Calculated properties

1. Ti3CN2 (space group P-3m1), (10-10) surface, 10.5 Å film: PET-OMat-S (machine-learned potential) surface formation energy 3.00 J m⁻²
2. cubic CdO (space group Fm-3m), neutral Cd monovacancy (V_Cd), O-rich case, periodic cell with 32 atoms: DFT-LDA formation energy E_f 1.62 eV
3. hexagonal LiBaBi (space group P-6m2), (11-20) surface plane, thickness t = 4.9 Å: GGA-PBEsol avg. NN distance r_NN 2.908 angstrom, film thickness t from the outermost nuclear positions 3.074 angstrom, minimum atomic pair distance r_min 2.655 angstrom
4. monoclinic LiCdPO4 (space group C2), Tl incorporated on the Cd sublattice (Tl_Cd), 1-in-5 doping, with +1.6% equibiaxial strain parallel to (110): GGA-PBE a-axis length 7.097 angstrom, lattice constant b 7.728 angstrom, c 5.068 angstrom, ⟨d_NN⟩ (dopant site, 4-fold coordination) 2.421 angstrom, relative variation of the volume per atom 1.353 %
5. triclinic KNaBaSnO4 (space group P-1): GGA-PBEsol cell volume per atom 16.6 Å^3/atom
6. cubic InN (space group F-43m): r²SCAN VRH shear modulus G 54.53 GPa, E_Hill 144.8 GPa, C11 178.1 GPa, C12 120.5 GPa, C44 83.48 GPa, Poisson's ratio (Hill) 0.327
7. cubic ordered Ta3Sn0.5Ge0.5 (space group Pm-3), neutral Ge monovacancy (V_Ge), 32-atom host supercell, chemical potentials taken from the elemental phases: GGA-PBEsol formation energy E_f 4.91 eV
8. trigonal In2GaAs3 (space group P3m1): r²SCAN formation enthalpy -0.38 eV/atom
9. orthorhombic PdPtS2 (space group Pmm2), (110) surface plane, thickness t = 12.1 Å: GGA-PBE (remark: doubtful: it includes the strain energy of another functional's geometry) surface formation energy 0.66 J m⁻²
10. 3R-NbS2: GGA-PBE electronic density of states near the Fermi level (within about 0.2 eV) 0.868 states/eV per atom, average Fermi velocity 2.477 10⁵ m/s
11. scheelite-type PbWO4 (space group I4_1/a), (001) surface plane, thickness t = 6.0 Å: GGA-PBE surface formation energy 0.26 J m⁻²
12. tetragonal Ba4BiSb (space group I4mm), (100) surface plane, thickness t = 8.0 Å: GGA-PBE avg. NN distance r_NN 3.578 angstrom, film thickness t from the outermost nuclear positions 6.790 angstrom, minimum atomic pair distance r_min 3.379 angstrom
13. rhombohedral GeSb2Te4 (space group R3m), S incorporated on the Te sublattice (S_Te) (next to 3 Sb), 1 out of 16: r²SCAN a-axis length 4.231 angstrom, c 43.42 angstrom, ⟨d_NN⟩ (dopant site, 3-fold coordination) 2.683 angstrom, relative variation of the volume per atom -0.871 %
14. tetragonal Al3As2Bi (space group I-4m2): GGA-PBEsol a-axis length 4.164 angstrom, c 17.70 angstrom, mass density 4.758 g/cm^3, avg. NN distance r_NN 2.523 angstrom, mean Bi–neighbor distance (4 nearest neighbors) 2.680 angstrom
15. In2Ga2AlP5 (space group Cm), Pb substituting for In (site 1 of 2), 1 in 6: GGA-PBEsol calculated max. energy gap near E_F 0.669 eV, calculated highest occupied to lowest unoccupied eigenvalue gap 0.000 eV
16. orthorhombic ordered Al0.5Ga0.5N (space group Pca2_1), (100) surface plane, thickness t = 8.2 Å: HSE06@PBE calculated E_gap 3.23 eV
17. L11 PtCu (space group R-3m), (10-10) surface, 6.3 Å film: GGA-PBE avg. NN distance r_NN 2.597 angstrom, film thickness t from the outermost nuclear positions 5.290 angstrom, minimum atomic pair distance r_min 2.551 angstrom
18. α-quartz GeO2 (space group P3221): GGA-PBEsol cell volume per atom 13.6 Å^3/atom; vs experiment: volume = 13.53 Å³/atom (diffraction)
19. InGa3N4 (space group P-43m): GGA-PBE cell volume per atom 12.8 Å^3/atom
20. MoN (space group P63/mmc), Ti substituting for Mo (site 1 of 2), 1 in 16: PET-OMat-S (machine-learned potential) substitutional energy -2.94 eV
21. trigonal GeBiSb3Te7 (space group P3m1): rev-vdW-DF2 a-axis length 4.324 angstrom, c 23.76 angstrom
22. orthorhombic GeSi2C2Sn (space group Imm2), (100) surface plane, thickness t = 6.2 Å: GGA-PBEsol (remark: doubtful) electronic density of states near the Fermi level (within about 0.2 eV) 0.277 states/eV per atom
23. monoclinic VCr2Se2Te4 (space group C2/m), isolated sheet, N = 2 layers: rVV10 E_vac − E_F 5.19 eV
24. rock-salt LaP, (001) surface plane, thickness t = 12.1 Å: GGA-PBE avg. NN distance r_NN 2.952 angstrom, film thickness t from the outermost nuclear positions 8.972 angstrom, minimum atomic pair distance r_min 2.928 angstrom